DFT results

Task: estimate the PET-MAD-S 1.6 (machine-learned potential) result for Ca₄Se₃Te [I4/mmm, No. 139].
Answer: mean atomic volume 28 Å^3/atom

Task: estimate the PBEsol result for ZrIr₂In [I4/mmm, No. 139].
Answer: mean atomic volume 17 Å^3/atom

Q: What does HSE06+D3 give for NaCl-type MgSe?
A: The mean atomic volume is 20 Å^3/atom.

Task: estimate the HSEsol+SOC result for Lu₂InSn₃O₆ [C2/m, No. 12].
Answer: mean atomic volume 16 Å^3/atom

Q: What does HSE06 give for IrCu [P4mm, No. 99]?
A: The mean atomic volume is 13 Å^3/atom.

Q: What does PET-MAD-S 1.6 (machine-learned potential) give for La₄Zr₄Bi₃Pb [I4mm, No. 107]?
A: The mean atomic volume is 29 Å^3/atom.

Q: What does SOGGA11 give for HfV₃Si₂C₆ [P3m1, No. 156]?
A: The mean atomic volume is 12 Å^3/atom.

Task: estimate the LDA result for BeNaAgSiSe₄ [I4̄, No. 82].
Answer: mean atomic volume 22 Å^3/atom

Task: estimate the r2SCAN result for AgCuAlTe₃ [P1, No. 1].
Answer: mean atomic volume 29 Å^3/atom

Task: estimate the HSE06 result for HfTiGeSi₃ [C2, No. 5].
Answer: mean atomic volume 15 Å^3/atom

Task: estimate the vdW-DF2 result for VMo₃ [Fm3̄m, No. 225].
Answer: mean atomic volume 16 Å^3/atom

Task: estimate the MS-PBEl result for Ca₂ThS₄ [Cmmm, No. 65].
Answer: mean atomic volume 28 Å^3/atom

Q: What does HSEsol give for TiRh₇ [Fm3̄m, No. 225]?
A: The mean atomic volume is 13 Å^3/atom.

Q: What does GFN1-xTB (tight binding) give for Ga₇N₂P₂As₃ [R3m, No. 160] ((0001) biaxial strain, ε = +1.5%)?
A: The mean atomic volume is 21 Å^3/atom.

Task: estimate the MACE-MPA-0 (machine-learned potential) result for LaAg₂Al₂ [I4/mmm, No. 139] (+3% strain applied along the [110] axis).
Answer: mean atomic volume 22 Å^3/atom

Task: estimate the HSE06 result for HgCu₄ [I4/m, No. 87].
Answer: mean atomic volume 14 Å^3/atom

Q: What does MACE-MPA-0 (machine-learned potential) give for ScTiCuGa [P4mm, No. 99] (remark: doubtful: it relaxed to a cell whose proportions differ from the given one's by over 8%)?
A: The mean atomic volume is 17 Å^3/atom.

Q: What does r2SCAN+D3(BJ) give for alpha-KrF₂ [I4/mmm, No. 139]?
A: The mean atomic volume is 18 Å^3/atom.

Q: What does PBEsol give for InGaY₄N₆ [Cm, No. 8]?
A: The mean atomic volume is 16 Å^3/atom.

Q: What does PBEsol give for Zr2C [P-31m]?
A: The mean atomic volume is 17 Å^3/atom.

Q: What does PBEsol give for Pb₂CdS₂Se [Cm, No. 8] ((001) biaxial strain, ε = +1%)?
A: The mean atomic volume is 26 Å^3/atom.

Q: What does r2SCAN+rVV10 give for Ag₂CdSnS₄ [Pm, No. 6]?
A: The mean atomic volume is 24 Å^3/atom.

Task: estimate the r2SCAN+rVV10 result for HgSnS2 [P4/mmm].
Answer: mean atomic volume 22 Å^3/atom

When InAs (F-43m) is measured, the volume is 27.79 Å³/atom (diffraction).
Q: What does PBEsol give for wurtzite InAs?
A: The mean atomic volume is 28 Å^3/atom.